Formula & Space group & System & Theory & Remark & Result & experiment \\
\hline
Ru4Pd4Ni & I4/mmm & +2% uniaxial strain along [001] & r2SCAN meta-GGA & - & lattice parameter along the a axis 8.098 Å; c-axis length 3.848 Å; volumetric mass density 11.70 g/cm3; average distance from each atom to its closest neighbor 2.611 Å; minimum distance from Ni to its nearest neighbors 2.700 Å; distance from nickel to the furthest atom in its first coordination sphere 2.789 Å & - \\
Na2CoNiO4 & C2/m & +1.8% shear strain between [100] and [010] & DFT (PBEsol) & - & net magnetic moment μ 0.1 μ_B/atom & - \\
cubic Cu2LiF4 & Fd-3m & lattice fixed to that of LiAg2F4 & DFT (PBEsol) & - & net magnetic moment μ 0.1 μ_B/atom & - \\
monoclinic C18H12N2Se2 & C2 & - & HSE06+D3(BJ) & - & calculated energy gap 3.6 eV & - \\
cubic Sn3U & Pm-3m & - & HSE06 hybrid DFT & not the ground state; doubtful & spin polarisation near the Fermi level 20.80 %; highest spin magnetic moment among all atomic sites 2.604 μB & - \\
TiMnPd6 & P4/mmm & at 10 GPa & SevenNet-l3i5 (machine-learned potential) & - & V/N 14 Å³ per atom & - \\
trigonal Fe2RuSr3O9 & P-3m1 & under biaxial strain of -1% in the (11-20) plane & DFT (PBEsol) & - & density of states within about 0.4 eV of the Fermi energy 0.400 states/eV per atom; spin polarisation near the Fermi level 25.41 %; highest spin magnetic moment among all atomic sites 2.740 μB; strain energy Es 2.478 meV/atom; mean biaxial stress (tension positive) -3.331 GPa & - \\
Ru5Cu2Ni & R-3m & - & DFT (PBEsol) & - & E_f 0.4 eV per atom & - \\
rhombohedral ordered Mg0.5Zn0.5O & R-3m & - & r2SCAN meta-GGA & - & calculated Eg^dir 3.702 eV & Mg0.5Zn0.5O (alloy, P63mc): band gap = 4.5 eV (film) \\
tetragonal Ga2CdSiAs4 & I-42m & - & r2SCAN-L & - & direction-averaged hole mass mh (harmonic mean) 0.105 m_e & - \\
tetragonal strontium orthostannate & P42/ncm & +1% uniaxial strain parallel to [001] & PET-OMAD-S+D3(BJ) (machine-learned potential) & - & V/N 14 Å³ per atom & - \\
Ge2S5 & C2/m & - & DFT (PBEsol) & - & V/N 21 Å³ per atom & - \\
triclinic C8H9NOS & P-1 & - & SCAN+rVV10 & doubtful & electron effective mass m* 3.98 m_e & - \\
hexagonal Bi2Mn6P & P-62m & ferromagnetic (0001) planes stacked antiferromagnetically & optB88-vdW & - & net magnetic moment μ 0.4 μ_B/atom & - \\
orthorhombic MgHF & Ima2 & - & DFT (PBEsol) & - & V/N 11 Å³ per atom & - \\
monoclinic Al3Ga3ScN7 & Cm & -1.5% uniaxial strain parallel to [010] & r2SCAN meta-GGA & - & V/N 11 Å³ per atom & - \\